Computed values

When DyCoGe in Pnma is calculated with DFT-r2SCAN (remark: 4f levels left out), the calculated band gap is 0.00 eV.
We ran DFT-HSE06 on Cs2PtI6 in Fm-3m and found that its calculated band gap is 1.15 eV. In experiments on Cs2PtI6 (Fm-3m), the optical gap is 1.3 eV (powder, UV-vis-NIR with integrating sphere).
We ran DFT-r2SCAN on lithium borohydride in No. 113 and found that its calculated band gap is 6.73 eV.
When C28H26O2N8S16 in P-1 is calculated with HSE06+D3, the calculated band gap is 1.52 eV.
When rutile HfO2 in P42/mnm is calculated with DFT-HSE06, the calculated band gap is 5.63 eV. In experiments on HfO2 (amorphous), the band gap is 5.7 eV (electron energy loss spectroscopy).
When Na4 Nb1 O5 in No. 15 is calculated with DFT-HSE06, the calculated band gap is 1.91 eV.
When Ge2 Hf1 N5 Y1 in No. 111 is calculated with DFT-r2SCAN, the calculated band gap is 0.00 eV.
When Co1 Mn1 Se3 in No. 29 is calculated with r2SCAN+rVV10, the calculated band gap is 0.00 eV.
We ran DFT-r2SCAN on titanium dioxide(H) and found that its calculated band gap is 3.04 eV. When TiO2 (phase not stated) is measured, the band gap is 3.12 eV (300 K).
We ran r2SCAN+U on Fe1 O6 Sc2 Y1 in No. 7 and found that its calculated band gap is 1.68 eV.
When Fe5Be5GaSi4 in I4 is calculated with DFT-r2SCAN, the calculated band gap is 0.00 eV.
We ran r2SCAN+rVV10 on Al2 S5 Te1 in No. 1 and found that its calculated band gap is 1.30 eV.
We ran DFT-r2SCAN on ZrTcZn4 in F-43m and found that its calculated band gap is 0.00 eV.
We ran DFT-r2SCAN on Zr3Co3Ge2As in P-62m and found that its calculated band gap is 0.00 eV.
We ran DFT-r2SCAN on Ge1 Sc2 Sn1 in No. 63 and found that its calculated band gap is 0.00 eV.
We ran DFT-HSE06 on SrTiF6 in P2/c and found that its calculated band gap is 6.90 eV.
When Ba2ThSnO6 in R-3 is calculated with DFT-HSE06, the calculated band gap is 5.68 eV.
When Fe2NbSb in Pmn21 (no spin) is calculated with r2SCAN+rVV10, the calculated band gap is 0.00 eV.
When Ba1 Hf2 N4 Sr1 in No. 36 is calculated with DFT-r2SCAN, the calculated band gap is 1.13 eV.
When PtIn2GeS5 in Cmcm is calculated with r2SCAN+rVV10, the calculated band gap is 0.35 eV.
When Al1 Cu2 Ta1 in No. 8 (no spin) is calculated with DFT-r2SCAN, the calculated band gap is 0.00 eV.
When Na2 Se8 Ti5 in No. 12 is calculated with DFT-r2SCAN, the calculated band gap is 0.00 eV.
When Ba4 Be3 Si20 in No. 223 is calculated with DFT-r2SCAN, the calculated band gap is 0.00 eV.
We ran DD-r2SCANH with spin-orbit coupling on Br2 Cd1 Cl3 in No. 1 and found that its calculated band gap is 3.26 eV.